First-principles data

Q: What does rVV10 give for N$_2$O$_2$Pt in R$\bar{3}$m (under 3 GPa)?
A: The volume is 12.8 Å³/atom.

Task: estimate the r²SCAN0 result for elemental silicon-III (under 2 GPa).
Answer: volume 17.7 Å³/atom
Measurements on Si (Ia-3) at ambient pressure find a volume of 18.26 Å³/atom (diffraction).

Q: What does HSE06 give for scandium vanadium nitride (ScVN$_2$) in R$\bar{3}$m?
A: The volume is 9.6 Å³/atom.

Task: estimate the rVV10 result for ordered PtSe$_{0.75}$S$_{1.25}$ in P3m1.
Answer: volume 20.1 Å³/atom